1. rock-salt europium selenide: revPBE+D3 K0 48 GPa [observed: bulk modulus = 53 GPa (cubic)]
2. B2 cobalt aluminide (space group Pm-3m): LAK a-axis lattice constant 2.883 Å [observed: a = 2.86 Å]
3. rock-salt thulium monotelluride, 4f electrons in the valence: r2SCAN+rVV10 (remark: without LO-TO splitting) maximum zone-center phonon frequency (no LO-TO splitting) 134 cm⁻¹ [observed: zone-centre TO phonon = 115 cm⁻¹ (IR reflectivity)]
4. rock-salt hafnium carbide: BEEF-vdW formation energy per atom -0.92 eV/atom [observed: formation enthalpy = -55 kcal/mol (cubic face-centered)]
5. cubic perovskite thallium manganese chloride: PBE0 formation energy per atom -1.42 eV/atom
6. cotunnite-type PbBr2 (space group Pnma): MS2 a-axis lattice constant 8.066 Å, b lattice parameter 4.713 Å, length of lattice vector c 9.774 Å [observed: a = 8.059, b = 4.732, c = 9.54 Å (diffraction, on the paper's own axes)]
7. cubic cerium monosulfide (space group Fm-3m): LAK aggregate shear modulus 40.6 GPa, E (polycrystalline average) 103 GPa, isotropic Poisson's ratio 0.268, single-crystal elastic constant C11 180 GPa, single-crystal elastic constant C12 20.7 GPa, single-crystal elastic constant C13 20.7 GPa
8. rhombohedral KBOC (space group R3m), on the r2SCAN structure: G0W0@r2SCAN calculated smallest direct band-gap energy Eg,dir 9.01 eV
9. tetragonal I4STl6 (space group P4/mnc): RPBE (remark: it relaxed far from the starting structure) formation energy per atom -0.65 eV/atom [observed: formation enthalpy = -595 kJ/mol (at 298 K, by electromotive force measurements)]
10. inverse spinel magnesium ferrite (space group Imma): vdW-DF-cx V/N 10.3 Å³/atom [observed: MgFe2O4 (P4122): volume = 9.98 Å³/atom (diffraction)]
11. CeN (space group Fm-3m): MS2 a-axis lattice constant 5.041 Å [observed: a = 5.011 Å (diffraction)]
12. cubic calcium titanate: BLYP V/N 12.0 Å³/atom [observed: CaTiO3 (Pnma): volume = 11.17 Å³/atom (298 K, diffraction)]